{"formula": "C6H16ClIN2Zn", "sg": "C2/c, monoclinic", "case": "under an applied pressure of 1 GPa", "xc": "r2SCAN+D4", "volume [Å³ per atom]": 10, "lab value": "C6H16ClIN2Zn (C2/c) at ambient pressure: volume 10.90 Å³/atom (100 K, diffraction)"}